First-principles data

cubic CoPt7 (Fm-3m), fixed Ru7Co cell by PBEsol -> electronic density of states near the Fermi level (within about 0.2 eV) 1.269 states/eV per atom, spin polarization near EF -22.73 %, largest local magnetic moment (spin contribution) 1.935 μ_B
rhombohedral Ag2AuPt (R-3m), under uniaxial strain of +2.4% in the [0001] direction by PBEsol -> electronic density of states near the Fermi level (within about 0.2 eV) 0.338 states/eV per atom, average vF 9.630 10⁵ m/s, stress along the uniaxial loading direction (positive for tension) 4.080 GPa
orthorhombic CdSSeSn (Pmm2), under 4 GPa pressure by OFR2 -> electronic density of states near the Fermi level (within about 0.2 eV) 0.238 states/eV per atom
antiperovskite La3InN (Pm-3m), +4.5% biaxial strain in the (001) plane by AM05 -> electronic density of states near the Fermi level (within about 0.2 eV) 0.545 states/eV per atom, energy difference ΔE with respect to the unstrained lattice 46.76 meV/atom, mean in-plane stress (negative in compression) 5.683 GPa
trigonal AlCo2Si2 (P-3m1), applied [1-100]–[11-20] shear of +3.38% by WC -> electronic density of states near the Fermi level (within about 0.2 eV) 0.293 states/eV per atom
trigonal CN3Nb3Ti (P3m1), biaxially strained by +1.6% in the (0001) plane by r2SCAN+rVV10 -> electronic density of states near the Fermi level (within about 0.2 eV) 0.414 states/eV per atom
tetragonal MoNb7 (P4/mmm), biaxially strained by -0.75% in the (110) plane by MS-B86bl -> electronic density of states near the Fermi level (within about 0.2 eV) 1.281 states/eV per atom
monoclinic ordered PtCoGe0.5Si1.5 (Pm), applied [001]–[010] shear of +5.4% by optB88-vdW -> electronic density of states near the Fermi level (within about 0.2 eV) 0.253 states/eV per atom, energy difference ΔE with respect to the unstrained lattice 12.76 meV/atom, stress in shear 5.315 GPa
monoclinic GaMg (C2/m), under uniaxial strain of +0.8% in the [001] direction by r²SCAN (remark: doubtful: the cells may differ in a second way, such as a distortion that only some of them made, so their differences needn't come from the stated change) -> electronic density of states near the Fermi level (within about 0.2 eV) 0.342 states/eV per atom, average vF 10.88 10⁵ m/s, energy difference ΔE with respect to the unstrained lattice -0.118 meV/atom, stress along the uniaxial loading direction (positive for tension) 0.048 GPa
rhombohedral Mg5Ti2 (R-3m), fixed Ti2Al5 cell by PBEsol -> electronic density of states near the Fermi level (within about 0.2 eV) 0.572 states/eV per atom
Ir7Zn (Fm-3m) by r²SCAN (remark: doubtful) -> electronic density of states near the Fermi level (within about 0.2 eV) 0.690 states/eV per atom
tetragonal AlGa6Mg (P4/mmm), under 5 GPa pressure by PBEsol -> electronic density of states near the Fermi level (within about 0.2 eV) 0.359 states/eV per atom
tetragonal CuV (P4/mmm) by MN12-SX -> electronic density of states near the Fermi level (within about 0.2 eV) 0.680 states/eV per atom, average vF 6.048 10⁵ m/s
Y4Hf3 (I4/mmm), +2% biaxial strain in the (001) plane by r²SCAN (remark: doubtful: the average over energy may be far from the value at the Fermi level itself, and can even change the other way) -> electronic density of states near the Fermi level (within about 0.2 eV) 1.584 states/eV per atom
Au2CuGa (Fm-3m) by r²SCAN -> electronic density of states near the Fermi level (within about 0.2 eV) 0.266 states/eV per atom, average vF 12.68 10⁵ m/s
orthorhombic CuTa9 (Cmmm), under 4.5 GPa pressure by BLYP -> electronic density of states near the Fermi level (within about 0.2 eV) 1.185 states/eV per atom
orthorhombic Fe7Ni (Cmmm) by r²SCAN -> electronic density of states near the Fermi level (within about 0.2 eV) 0.724 states/eV per atom, spin polarization near EF -60.85 %, largest local magnetic moment (spin contribution) 2.717 μ_B
orthorhombic ordered ZrGa0.75Al0.25 (Pmm2) by r²SCAN -> electronic density of states near the Fermi level (within about 0.2 eV) 0.588 states/eV per atom, Voigt–Reuss–Hill shear modulus 72.20 GPa, E_Hill 180.1 GPa, ν (Hill average) 0.247, polycrystalline longitudinal sound velocity 5.788 km s⁻¹, transverse acoustic velocity vT in polycrystalline form 3.355 km s⁻¹
tetragonal Cd8NbTi (P4/m), fixed TiNbAu8 cell by PBEsol -> electronic density of states near the Fermi level (within about 0.2 eV) 0.924 states/eV per atom, spin polarization near EF 26.77 %, largest local magnetic moment (spin contribution) 0.553 μ_B
hexagonal C2InOTi4 (P-6m2) by HISS -> electronic density of states near the Fermi level (within about 0.2 eV) 0.260 states/eV per atom, Voigt–Reuss–Hill shear modulus 139.6 GPa, E_Hill 336.6 GPa, second-order elastic constant C11 408.2 GPa, second-order elastic constant C12 85.58 GPa, second-order elastic constant C13 85.85 GPa
Yb2PdPtSb2 (P-4m2) by HSE06 -> electronic density of states near the Fermi level (within about 0.2 eV) 0.577 states/eV per atom
cubic AlCo2Nb (Fm-3m), fixed NbIr2Al cell by r²SCAN -> electronic density of states near the Fermi level (within about 0.2 eV) 0.283 states/eV per atom, average vF 3.784 10⁵ m/s, spin polarization near EF 59.23 %, largest local magnetic moment (spin contribution) 1.340 μ_B; vs experiment: unstrained AlCo2Nb (Fm-3m): ordered moment = 0.67 μB (for Co)
trigonal CoGa2S4 (P-3m1) by HSE06 -> electronic density of states near the Fermi level (within about 0.2 eV) 0.128 states/eV per atom, spin polarization near EF 100 %, largest local magnetic moment (spin contribution) 1.269 μ_B
trigonal MoSe2Te2Zr (P-3m1) by HSE06 (remark: doubtful) -> electronic density of states near the Fermi level (within about 0.2 eV) 0.317 states/eV per atom